r2SCAN run on Cd2MnTe3 in P3m1 finished: shear modulus = 14 GPa, Young's modulus = 37 GPa
r2SCAN run on GaCr5 in P-3m1 finished: volume = 13.2 Å³ per atom
r2SCAN run on BeGaPSe in R3m finished: volume = 19.0 Å³ per atom
r2SCAN run on Rb2KAsF6 in Fm-3m finished: computed band gap = 4.98 eV
r2SCAN run on MnCu4Se4 in R-3m finished: energy of formation = -0.29 eV per atom
rev-vdW-DF2 run on SiTe2 in Ibam finished: binding energy of chains = 169 meV/Å, free chain's energy above the lowest solid = 208.8 meV/Å
r2SCAN run on LiMgPdSn-type CoFeVSi finished: bulk modulus = 242 GPa
r2SCAN run on Co9S8 in Fm-3m finished: density = 5.69 g/cm³, cohesive energy = 4.32 eV/atom, states at Fermi level = 0.298 per eV per atom [observed: density 5.321 g/cm³ (pycnometry), cohesive energy 4.23 eV per atom]
r²SCAN+DMFT at 600 K with a fixed double counting, paramagnetic run on L10 PdMn finished: paramagnet's gap by DMFT = 0.0 eV, largest instantaneous local moment along one axis by DMFT = 3.99 μB, lasting local moment by DMFT = 3.90 μB
r2SCAN run on BaMg2P2 in P-3m1 finished: bulk modulus = 55 GPa
r2SCAN run on Ga4Ni9Mn3 in P4/mmm finished: shear modulus = 69 GPa, Young's modulus = 184 GPa
r2SCAN run on Mn23Ho6 in Fm-3m (remark: 4f moments left out) finished: largest atomic moment = 3.82 μB, magnetisation = 0.79 T, size of the spin polarisation at Fermi level = 81 % [observed: saturation moment per atom 1.91 μB]
r2SCAN run on ZrGe2O6 in P42/mnm finished: density = 5.85 g/cm³, energy above competing phases = 124 meV/atom, cohesive energy = 5.74 eV/atom
r²SCAN+rVV10 run on CuGaSnS4 in Imma finished: shear modulus = 40 GPa, Young's modulus = 103 GPa
r²SCAN+rVV10 run on Bi2Ag2La in Cmcm finished: bulk modulus = 65 GPa
r2SCAN run on AlNbHf2 in Cmcm finished: bulk modulus = 127 GPa
r2SCAN run on Co2Mn5 (01-15) surface in R-3m finished: work function = 3.74 eV
r2SCAN run on Rh2Pr3Ge3 in Cmcm, treated as non-magnetic finished: volume = 22.8 Å³ per atom
r2SCAN run on ZrNi4As2 in P42/mnm finished: volume = 13.2 Å³ per atom
r2SCAN run on SnSr3S4 (102) surface in Pmmm finished: ionization potential = 3.71 eV
r2SCAN run on Ga2AgTe3I in Cm finished: bulk modulus = 26 GPa
r²SCANh run on Cu3SiO4 in C2 finished: volume = 10.9 Å³ per atom
PBEsol+DMFT at 600 K with a fixed double counting, paramagnetic run on Heusler AlTiFe2 finished: paramagnet's gap by DMFT = 0.0 eV, mass enhancement by DMFT = 1.54, electronic heat capacity coefficient γ by DMFT, per formula unit = 20.9 mJ/(mol K²), largest instantaneous local moment along one axis by DMFT = 1.75 μB, lasting local moment by DMFT = 0.46 μB
r2SCAN run on Ag3LiO2 in Ibam finished: volume = 14.0 Å³ per atom [observed: volume 14.10 Å³/atom (diffraction)]
HSE06 run on LiGeF5 in C2/c finished: computed least direct gap = 8.10 eV, computed band gap with spin-orbit coupling = 8.10 eV
PBEsol+DMFT at 600 K with a fixed double counting, paramagnetic run on Ni2Co13 in P-1 finished: paramagnet's gap by DMFT = 0.0 eV, mass enhancement by DMFT = 3.55, electronic heat capacity coefficient γ by DMFT, per formula unit = 708.6 mJ/(mol K²), largest instantaneous local moment along one axis by DMFT = 1.73 μB, paramagnet's largest lasting local moment along one axis by DMFT = 1.21 μB
HSE06 run on SnAlCuS4 in Imma finished: computed least direct gap = 1.52 eV
AMSET (on r²SCAN's bands) run on Au2I3Br in P-1 finished: mobility of electrons in the cell = 19.2 cm²/(V s), mobility of holes in the cell = 7.2 cm²/(V s)
r2SCAN run on Au7Mn in I4/mmm finished: shear modulus = 27 GPa, Young's modulus = 76 GPa
r2SCAN run on RhMoTi3 in Cmcm finished: volume = 15.5 Å³ per atom
r2SCAN run on spinel ZnFe2O4 in Fd-3m finished: shear modulus = 71 GPa, Young's modulus = 188 GPa [observed: shear modulus 62.5 GPa (single crystal, Hill average of ultrasonic elastic constants of Watanabe et al.)]
r2SCAN run on CaCd3O4 in Cmmm finished: density = 6.95 g/cm³, energy above competing phases = 3 meV/atom, cohesive energy = 3.84 eV/atom